First-principles data

1. orthorhombic CdIn2Te2 in Cmc21, no. 36: r2SCAN+rVV10 volume 33.7 Å³/atom
2. cubic HfTc3B in Pm-3m, no. 221: r2SCAN volume 14.5 Å³/atom
3. Hg2AsOF5 in Pm: r2SCAN+D4 volume 17.1 Å³/atom
4. tetragonal Ba5Mg30P7 in P4/mmm, no. 123: PBEsol volume 23.9 Å³/atom
5. hexagonal PrPt4B in P6/mmm, no. 191: PBEsol volume 16.3 Å³/atom
6. Sn3Se2S4 in P-3m1: r2SCAN+rVV10 volume 24.1 Å³/atom
7. tetragonal Ti2NbW3O7 in P4mm, no. 99: r2SCAN volume 11.1 Å³/atom
8. orthorhombic NbSCl in Pmmn, no. 59: vdW-DF3-opt2 volume 19.3 Å³/atom
9. orthorhombic dysprosium oxytelluride (Dy2O2Te) in Pnma, no. 62, no spin: r2SCAN volume 20.2 Å³/atom [lab value: Dy2O2Te (I4/mmm): volume = 19.09 Å³/atom (diffraction)]
10. rhombohedral perovskite cesium germanium chloride: HSE06 volume 34.0 Å³/atom
11. orthorhombic LuYS3 in Cmcm, no. 63: r2SCAN volume 22.0 Å³/atom
12. tetragonal Li16In2S7 in I4/mmm, no. 139: r2SCAN volume 16.3 Å³/atom
13. trigonal ZrIr2B2 in P31, no. 144: r2SCAN volume 12.2 Å³/atom
14. rhombohedral RuRh3As12 in R-3, no. 148: r2SCAN volume 19.2 Å³/atom
15. CdS in R-3m: HSE06+D3 volume 23.8 Å³/atom [lab value: CdS (F-43m): volume = 24.81 Å³/atom (diffraction)]
16. cubic RaSr2Ca in Fm-3m, no. 225: r2SCAN volume 55.5 Å³/atom